crystal, space group, system, functional, remark, calculated band gap [eV], experiment
rhombohedral PtBaF6, R-3m, -, optPBE-vdW, -, 2.36, -
tetragonal ordered MgSe0.5Te0.5, P4/mmm, -, TASK, -, 2.60, -
monoclinic Al4ScLuS8, C2/m, -, HSE06 hybrid DFT, -, 0.00, -
trigonal TaTiLaO6, P-31c, (0001) in-plane biaxial strain of +1%, DFT (PBEsol), -, 3.52, -
rhombohedral MnPbF6, R-3, -, HSE06 hybrid DFT, -, 4.03, -
cubic RuTaAs, F-43m, -, HSE06 hybrid DFT, -, 1.33, -
hexagonal VLuN2, P63/mmc, -, PBEsol+DMFT, -, 0.00, -
tetragonal CuPdHfGe2, I-4m2, -, HSE06 hybrid DFT, -, 0.00, -
triclinic ordered InTe0.5S0.5, P1, -, DD-r2SCANH, -, 1.54, -
L12 Ru3Nb, Pm-3m, (111) in-plane biaxial strain of -0.8%, HSE06 hybrid DFT, -, 0.00, "unstrained Ru3Nb (phase not stated): band gap = 0 eV (a metal, no gap)"
tetragonal HgO, I4/m, -, GLLB-SC, -, 1.77, HgO (Pnma): band gap = 1.9 eV (powder)
rhombohedral SrS, R3m, -, sX-LDA, -, 3.04, SrS (Fm-3m): band gap = 4.1 eV (298 K)
InGaAl2Sb4, P-4m2, -, DD-PBE0, -, 0.72, -
hexagonal Al3CuNiZnY3, P-6, -, MS0, doubtful: it relaxed to a cell whose proportions differ from the given one's by over 8%, 0.00, -
rhombohedral TlBa2RbI6, R3, -, HSE06 hybrid DFT, -, 4.79, -
cubic NbAg3S4, P-43m, -, DD-r2SCANH, -, 3.24, -